r2SCAN+rVV10 run on K₂BrCl (space group R-3m) finished: magnetic moment = 0.00 μB per atom
r2SCAN run on Al₄W₁₁(12-1) surface (space group P-1) finished: work function = 4.94 eV
r2SCAN+rVV10 run on Th5Ge4Se (space group Immm) finished: shear modulus = 51 GPa, Young's modulus = 131 GPa
HSE06 run on spinel cobalt orthosilicate finished: volume = 9.6 Å³ per atom; vs expt.: Co2SiO4 (Pnma): volume 10.54 Å³/atom (diffraction)
an optimally tuned hybrid (PBE-based) run on stillwellite-type lanthanum borogermanate (space group P3₁21) finished: tuned share of exact exchange at short range = 28.5 %, spread of the Wannier function that it's tuned on = 1.07 Å²
r2SCAN+rVV10 run on ThY₄N₅ (space group I4/m) finished: density = 7.21 g/cm³, energy above competing phases = 4 meV/atom, cohesive energy = 6.76 eV/atom, states at Fermi level = 0.15 per eV per atom
r2SCAN run on CdBa₂As₂ (space group Ibam) finished: density = 5.42 g/cm³, energy above competing phases = 37 meV/atom, cohesive energy = 3.30 eV/atom
r2SCAN run on Ni₅SiB(111) surface (space group P4/nbm), no spin finished: work function = 4.47 eV